Computed values

Calculations on Sn6SSe5 in C2/m, #12 with PBEsol yield a bulk modulus of 56 GPa. With TASK, we obtain for ScAu3 in Pmmn, #59 a calculated band gap of 0.00 eV. Calculations on MnFe5Al6 in Cmmm, #65 with PBEsol yield a bulk modulus of 182 GPa. Calculations on Ta2NbWRu2 in Cmmm, #65 with PET-OMAD-S (machine-learned potential) yield a min. optical phonon freq. at Γ (imag. as negative) of 105.8 cm^-1. Calculations on S substituting for O (site 2 of 3) in Sr2Cu3O5 in Cmmm (1 in 20) with r2SCAN yield a substitution energy E_sub of 2.33 eV. Calculations on the point defect Ga_Al in ScZrNi4Al2 in P-6m2, #187 (x_Ga = 12.5%) with r2SCAN yield a lattice volume change on a per-atom basis of -0.073 %. Calculations on a (110)-cut slab of SnAs (~12 Å thick, outermost Sn replaced by Si) with WC yield a vacuum work function of 4.82 eV. With HSEsol, we obtain for the (100) surface of MgPdGa in Pnma (8.7 Å film) a vacuum work function of 3.64 eV. With PBEsol, we obtain for In2Ga3AsSb4 in R3m, #160 a min. optical phonon freq. at Γ (imag. as negative) of 28.15 cm^-1. With HSE06, we obtain for Rb4NiO4 in C2/m, #12 a maximum local spin moment of 1.128 Bohr magnetons. With rev-vdW-DF2, we obtain for InGeTe3 in P-31m, #162 an E_f of -0.16 eV atom⁻¹. Calculations on the point defect V_Fr (q = 0) in Fr2HCl in R-3m, #166 (28-atom supercell, elemental reference states) with PBEsol yield a ΔEf of 2.85 eV. Calculations on the point defect Pb_Ga (next to 2 As and 2 Se) in AgGa3As2Se2 in P-4m2, #115 (1 in every 12 substituted) with SCAN+rVV10 yield a calculated energy of the lowest unoccupied state relative to the highest occupied state of 0.000 eV. With r2SCAN+rVV10, we obtain for a (0 1 0) slab of Mg2C3 in C2/m, #12 (9.3 Å slab) an ionization potential (IP) of 4.35 eV. Calculations on the (010) surface of Hf6C5O in C2/m (14.6 Å film) with r2SCAN yield a vacuum work function of 3.66 eV. With r2SCAN, we obtain for the (100) surface of Mg2HfGa5 in I4/mmm (4.0 Å film) a mean density of states in a window of roughly ±0.2 eV centred on EF of 0.616 states/eV per atom. Calculations on Ge substituting for Zn in Zn2SiO4 in I-42d (1 in 8) with PBEsol yield a substitution energy E_sub of 1.94 eV. With r2SCAN, we obtain for Ni substituting for Co in YbCo2 in Fd-3m (1 in 16) (remark: doubtful: it includes the strain energy of another functional's geometry) a substitution energy E_sub of -0.40 eV. Calculations on the (0001) surface of Mg2Ga in P63/mmc (21.6 Å film) with vdW-DF2 yield a vacuum work function of 3.78 eV. With PET-MAD-S 1.6 (machine-learned potential), we obtain for Hf substituting for Nb (site 1 of 2) in monoclinic Nb6C5 in C2/m (1 in 18) a substitution energy E_sub of -0.69 eV. With r2SCAN, we obtain for the point defect Co_Si in chalcopyrite MgSiAs2 (1 in every 10 substituted) a unit-cell parameter a of 5.916 Å, a cell parameter along the c axis of 10.67 Å, an average distance from the impurity site to the 4 nearest atoms of 2.319 Å and a lattice volume change on a per-atom basis of -0.190 %. When PbSe2 (I4/mcm) is measured, a = 6.427, c = 7.703 Å (powder X-ray diffraction). Calculations on PbSe2 in I4/mcm, #140 with r2SCAN yield a unit-cell parameter a of 6.478 Å and a cell parameter along the c axis of 7.799 Å. Calculations on YPd2Bi in P4/mmm, #123 with LDA yield a mean density of states in a window of roughly ±0.4 eV centred on EF of 0.537 states/eV per atom. With HSE06, we obtain for a (1 1 0) slab of Y2SbTe in P4/mmm, #123 (15.3 Å slab) a calculated band gap of 0.00 eV.